Computed values

According to r²SCAN+rVV10, Cr2AlB [P63/mmc] has a near-Fermi-level density of states (DOS, window half-width ≈ 0.2 eV) of 0.792 states/eV per atom.
At the DFT (PBEsol) level, tetragonal YAg3P [P4mm, No. 99] shows a near-Fermi-level density of states (DOS, window half-width ≈ 0.2 eV) of 0.380 states/eV per atom, a G_H of 34.33 GPa, an E_Hill of 92.33 GPa, an elastic modulus C11 of 143.8 GPa, an elastic modulus C12 of 91.58 GPa and an elastic modulus C13 of 74.99 GPa.
At the WC level, LaPdGaAl2 [Imm2] shows a near-Fermi-level density of states (DOS, window half-width ≈ 0.2 eV) of 0.489 states/eV per atom.
According to r²SCAN+SOC, Co2TiSi2 [I4/mmm] (on the lattice of Co2HfSi2) has a near-Fermi-level density of states (DOS, window half-width ≈ 0.2 eV) of 0.523 states/eV per atom.
At the hybrid DFT (HSE06) level, V3Cu2 [I4/mmm] (at 4 GPa) shows a near-Fermi-level density of states (DOS, window half-width ≈ 0.2 eV) of 0.507 states/eV per atom.
According to DFT (r2SCAN), WMo5Pt2 [P-4m2] (remark: doubtful) has a near-Fermi-level density of states (DOS, window half-width ≈ 0.2 eV) of 1.000 states/eV per atom.
At the r²SCAN+rVV10 level, Ta3W [Cmcm] (on the lattice of V3W) shows a near-Fermi-level density of states (DOS, window half-width ≈ 0.2 eV) of 0.761 states/eV per atom.
According to DFT-LDA, hexagonal NbPdGe [P-6m2, No. 187] (cell parameters taken from HfPdGe) has a near-Fermi-level density of states (DOS, window half-width ≈ 0.2 eV) of 0.770 states/eV per atom and an average Fermi velocity of 2.757 10⁵ m/s.
At the BLYP level, tetragonal HfPtCu2 [P4/mmm, No. 123] shows a near-Fermi-level density of states (DOS, window half-width ≈ 0.2 eV) of 1.024 states/eV per atom.
At the hybrid DFT (HSE06) level, tetragonal Ti7Mo [P4/mmm, No. 123] shows a near-Fermi-level density of states (DOS, window half-width ≈ 0.2 eV) of 1.323 states/eV per atom.
At the DFT-LDA level, trigonal NaMgAuF6 [P312, No. 149] (remark: doubtful: a missing or small moment may come from starting with too little spin, or none) shows a near-Fermi-level density of states (DOS, window half-width ≈ 0.2 eV) of 1.039 states/eV per atom.
According to DFT (r2SCAN), orthorhombic Ag8CuNi [Cmmm, No. 65] (biaxially strained by +3% in the (001) plane) (remark: doubtful) has a near-Fermi-level density of states (DOS, window half-width ≈ 0.2 eV) of 0.286 states/eV per atom and an E_strained − E_unstrained of 7.638 meV/atom.
According to vdW-DF-cx, monoclinic MoFe5 [C2/m, No. 12] has a near-Fermi-level density of states (DOS, window half-width ≈ 0.2 eV) of 0.776 states/eV per atom, a spin polarization near E_F of 15.08 % and a largest on-site spin moment of 2.236 μ_B.
According to hybrid DFT (HSE06), tetragonal Mo2RuNi [P4/mmm, No. 123] has a near-Fermi-level density of states (DOS, window half-width ≈ 0.2 eV) of 0.436 states/eV per atom and an average Fermi velocity of 7.589 10⁵ m/s.
At the DFT (r2SCAN) level, NiAs-type scandium monotelluride (uniaxial [1-100] strain of +1%) shows a near-Fermi-level density of states (DOS, window half-width ≈ 0.2 eV) of 0.783 states/eV per atom, an E_strained − E_unstrained of 0.649 meV/atom and a tension-positive uniaxial stress of 0.610 GPa.
According to DFT (r2SCAN), tetragonal ordered PtIn0.2Al0.8 [P4/mmm, No. 123] has a near-Fermi-level density of states (DOS, window half-width ≈ 0.2 eV) of 0.276 states/eV per atom.
According to DFT (PBEsol), Au2AgIn2Sn [P-4m2] has a near-Fermi-level density of states (DOS, window half-width ≈ 0.2 eV) of 0.338 states/eV per atom, a G_H of 14.44 GPa, an E_Hill of 40.90 GPa, an elastic modulus C11 of 106.7 GPa, an elastic modulus C12 of 72.23 GPa and an elastic modulus C13 of 69.73 GPa.
At the DFT (PBEsol) level, HfZr3Zn2 [P4mm] (on the lattice of HfZr3Au2) shows a near-Fermi-level density of states (DOS, window half-width ≈ 0.2 eV) of 1.020 states/eV per atom, a Drude plasma energy ħω_p averaged over directions of 3.866 eV, a basal-plane Drude plasma energy ħω_p of 4.224 eV, a Drude ħω_p (c-axis component) of 3.027 eV, a directionally averaged resistivity–mean free path product of 12.00 10⁻¹⁶ Ω m² and an in-plane ρλ product of 10.27 10⁻¹⁶ Ω m².
According to WC, orthorhombic TaPt [Pmma, No. 51] has a near-Fermi-level density of states (DOS, window half-width ≈ 0.2 eV) of 0.796 states/eV per atom and an average Fermi velocity of 3.977 10⁵ m/s.
At the r²SCAN+rVV10 level, rhombohedral BaPdNiSi [R3m, No. 160] (cell parameters taken from BaPdNiGa) shows a near-Fermi-level density of states (DOS, window half-width ≈ 0.2 eV) of 0.634 states/eV per atom and an average Fermi velocity of 4.826 10⁵ m/s.
At the DFT (r2SCAN) level, tetragonal BaGa3In [I4mm, No. 107] (cell parameters taken from BaGa3Al) shows a near-Fermi-level density of states (DOS, window half-width ≈ 0.2 eV) of 0.283 states/eV per atom.
At the mBEEF level, cubic Gd3CoSn [Pm-3m, No. 221] shows a near-Fermi-level density of states (DOS, window half-width ≈ 0.2 eV) of 0.659 states/eV per atom, a spin polarization near E_F of 53.07 % and a largest on-site spin moment of 7.064 μ_B.
At the DFT-LDA level, MgHg3O4 [Cmmm] shows a near-Fermi-level density of states (DOS, window half-width ≈ 0.2 eV) of 0.155 states/eV per atom.
According to HISS, orthorhombic diyttrium carbide [Cmcm, No. 63] has a near-Fermi-level density of states (DOS, window half-width ≈ 0.2 eV) of 0.459 states/eV per atom.
According to DFT (PBEsol), tetragonal Ti3InZn2 [P4/mmm, No. 123] has a near-Fermi-level density of states (DOS, window half-width ≈ 0.2 eV) of 1.039 states/eV per atom, a G_H of 55.05 GPa, an E_Hill of 142.9 GPa, an elastic modulus C11 of 158.0 GPa, an elastic modulus C12 of 96.89 GPa and an elastic modulus C13 of 96.42 GPa.
According to mBEEF, monoclinic ordered NbAs0.25P0.75 [C2, No. 5] (biaxially strained by +1.5% in the (001) plane) has a near-Fermi-level density of states (DOS, window half-width ≈ 0.2 eV) of 0.124 states/eV per atom.
At the DFT (r2SCAN) level, tetragonal HfNb2Ru3 [P4/mmm, No. 123] shows a near-Fermi-level density of states (DOS, window half-width ≈ 0.2 eV) of 1.099 states/eV per atom.
At the hybrid DFT (HSE06) level, tetragonal LaMg2Si2 [I4/mmm, No. 139] shows a near-Fermi-level density of states (DOS, window half-width ≈ 0.2 eV) of 0.361 states/eV per atom.
At the vdW-DF3-opt2 level, monoclinic ordered Sn0.375Si0.125Ge0.5 [Cm, No. 8] (uniaxial [001] strain of +3%, laterally clamped) shows a near-Fermi-level density of states (DOS, window half-width ≈ 0.2 eV) of 0.114 states/eV per atom.
According to DFT (PBEsol), tetragonal PdNiGa2 [P4/mmm, No. 123] has a near-Fermi-level density of states (DOS, window half-width ≈ 0.2 eV) of 0.439 states/eV per atom, an average Fermi velocity of 6.677 10⁵ m/s, a G_H of 39.59 GPa, an E_Hill of 110.0 GPa, an elastic modulus C11 of 192.3 GPa and an elastic modulus C12 of 149.0 GPa.
Experimentally, unstrained MnCu2Al (Fm-3m) has an ordered moment of 3.7 μB (for Mn, 77 K, neutron diffraction). At the DFT-LDA level, cubic MnCu2Al [Fm-3m, No. 225] (cell parameters taken from MnNi2Al) shows a near-Fermi-level density of states (DOS, window half-width ≈ 0.2 eV) of 0.411 states/eV per atom, an average Fermi velocity of 6.129 10⁵ m/s, a spin polarization near E_F of -14.86 % and a largest on-site spin moment of 2.946 μ_B.
At the DFT (r2SCAN) level, monoclinic NiCo4Pd [P2/m, No. 10] shows a near-Fermi-level density of states (DOS, window half-width ≈ 0.2 eV) of 0.803 states/eV per atom, a spin polarization near E_F of -65.08 % and a largest on-site spin moment of 1.972 μ_B.